Calculated properties

We ran HSE06+D3 on ZrLi2Cl6 (R-3) and found that its lowest zone-center optical phonon frequency (negative if imaginary) is 88.65 cm-1.
We ran GGA-PBEsol on Al2Ru4NbTi (P4/mmm) and found that its lowest zone-center optical phonon frequency (negative if imaginary) is 150.7 cm-1, its ab-plane electron-phonon resistivity at 300 K is 18.85 micro-ohm cm, its phonon-induced electrical resistivity in the c direction at 300 K is 19.85 micro-ohm cm, its λe-ph is 0.268 and its electronic MFP λe (T = 300 K) is 7.645 nm.
We ran PET-MAD-S 1.6 (machine-learned potential) on ordered In0.4Ga0.6P0.8Sb0.2 (R3m) (+1.6% biaxial strain in the (0001) plane, other dimensions held) and found that its lowest zone-center optical phonon frequency (negative if imaginary) is 39.59 cm-1.
We ran r²SCAN on chalcopyrite MgSiN2 (at 10 GPa) and found that its lowest zone-center optical phonon frequency (negative if imaginary) is 317.1 cm-1, its lattice thermal conductivity (κxx + κyy + κzz)/3 at 300 K is 77.66 W/(m K), its lattice thermal conductivity perpendicular to the c axis at 300 K is 81.27 W/(m K), its c-axis component of the lattice thermal conductivity tensor at 300 K is 70.46 W/(m K) and its κl,avg (300 K, no isotope scattering) is 83.41 W/(m K). In the lab, MgSiN2 (Pna21) at ambient pressure shows a thermal conductivity of 23 W/(m K) (ceramic, 300 K), a thermal conductivity of 23 W/(m K) (polycrystal, 300 K) and a thermal conductivity of 21.9 W/(m K) (ceramic).
When ordered ZnS0.6Se0.2Te0.2 (R3m) is calculated with GGA-PBEsol, the lowest zone-center optical phonon frequency (negative if imaginary) is 34.87 cm-1, the lattice thermal conductivity (κxx + κyy + κzz)/3 at 300 K is 9.081 W/(m K), the lattice thermal conductivity perpendicular to the c axis at 300 K is 10.49 W/(m K) and the κl,avg (300 K, no isotope scattering) is 9.424 W/(m K).
We ran PET-OMat-S (machine-learned potential) on Ru4TaTi3 (P4/mmm) and found that its lowest zone-center optical phonon frequency (negative if imaginary) is 72.37 cm-1.
When ordered Ge0.625Si0.375 (Pm) (+2.4% biaxial strain in the (001) plane) is calculated with MACE-MPA-0 (machine-learned potential), the lowest zone-center optical phonon frequency (negative if imaginary) is 79.03 cm-1.
We ran r²SCAN on rhombohedral perovskite NbKO3 and found that its lowest zone-center optical phonon frequency (negative if imaginary) is 187.0 cm-1, its lattice thermal conductivity (κxx + κyy + κzz)/3 at 300 K is 9.562 W/(m K), its lattice thermal conductivity perpendicular to the c axis at 300 K is 9.715 W/(m K), its c-axis component of the lattice thermal conductivity tensor at 300 K is 9.257 W/(m K) and its κl,avg (300 K, no isotope scattering) is 9.623 W/(m K). Experimentally, NbKO3 (orthorhombic, Amm2) has a thermal conductivity of 4 W/(m K).
When CoV2 (I4/mcm) (on the lattice of Ta2Co) is calculated with HSE, the lowest zone-center optical phonon frequency (negative if imaginary) is -129.1 cm-1.
When Sn2Sc2La2N (I4/mmm) is calculated with PET-MAD-S 1.6 (machine-learned potential), the lowest zone-center optical phonon frequency (negative if imaginary) is 68.28 cm-1.
When Sc2SnP (Cmcm) (on the lattice of Sc2GaP) is calculated with PET-OMat-S (machine-learned potential), the lowest zone-center optical phonon frequency (negative if imaginary) is 64.28 cm-1.
When ordered GeS0.5Se0.5 (I41/amd) is calculated with r²SCAN, the lowest zone-center optical phonon frequency (negative if imaginary) is -140.3 cm-1.
We ran GGA-PBEsol on Ca2Zn2O2SeTe (P3m1) and found that its lowest zone-center optical phonon frequency (negative if imaginary) is 47.19 cm-1.
We ran GGA-PBEsol on CuSrO6I (P312) (+1.5% uniaxial strain along [1-100], other dimensions held) and found that its lowest zone-center optical phonon frequency (negative if imaginary) is 116.8 cm-1.
When La2InFeO6 (R-3) is calculated with SevenNet-0+D3(BJ) (machine-learned potential) (remark: not the ground state), the lowest zone-center optical phonon frequency (negative if imaginary) is 33.33 cm-1.
When Al2Ga2B3Sb7 (I-4m2) is calculated with PET-OMAD-S (machine-learned potential), the lowest zone-center optical phonon frequency (negative if imaginary) is 37.73 cm-1, the lattice thermal conductivity (κxx + κyy + κzz)/3 at 300 K is 22.71 W/(m K), the lattice thermal conductivity perpendicular to the c axis at 300 K is 28.13 W/(m K) and the κl,avg (300 K, no isotope scattering) is 23.59 W/(m K).